Calculated properties

We ran DFT-PBEsol on PbCdSe2 (P-4m2) and found that its atomic volume is 32.9 Å³ per atom.
When ZnCd₆S₇ (R3m) is calculated with DFT-PBEsol, the atomic volume is 23.9 Å³ per atom.
When In3AlAs2Sb2 (P3m1) (at 6 GPa) is calculated with MACE-MPA-0+D3(BJ) (machine-learned potential), the atomic volume is 27.2 Å³ per atom.
When SnZr₂ (I4/mcm) is calculated with r2SCAN+SOC, the atomic volume is 22.9 Å³ per atom.
We ran vdW-DF2 on Mn₂LuSb₂ (P3̄m1) and found that its atomic volume is 25.4 Å³ per atom.
When ZrTiSi4 (Amm2) is calculated with TM, the atomic volume is 15.1 Å³ per atom.
We ran DFT-r2SCAN on Al₂GaN₂Sb (Cm) and found that its atomic volume is 14.8 Å³ per atom.
When SrSnCl6 (Fm-3m) is calculated with DFT-r2SCAN, the atomic volume is 37.7 Å³ per atom.
When NiZr₂Si₂ (P4/mbm) is calculated with rSCAN, the atomic volume is 16.0 Å³ per atom.
When Li₂KSeCl (I4mm) is calculated with DFT-PBEsol, the atomic volume is 22.6 Å³ per atom.
We ran DFT (LDA) on SiC (P3m1) and found that its atomic volume is 10.2 Å³ per atom. In experiments on SiC (24-layer polytype, R3m), the volume is 10.37 Å³/atom (diffraction).
When SnTiSr₂O₆ (I4/m) is calculated with PBEsol+U, the atomic volume is 12.7 Å³ per atom.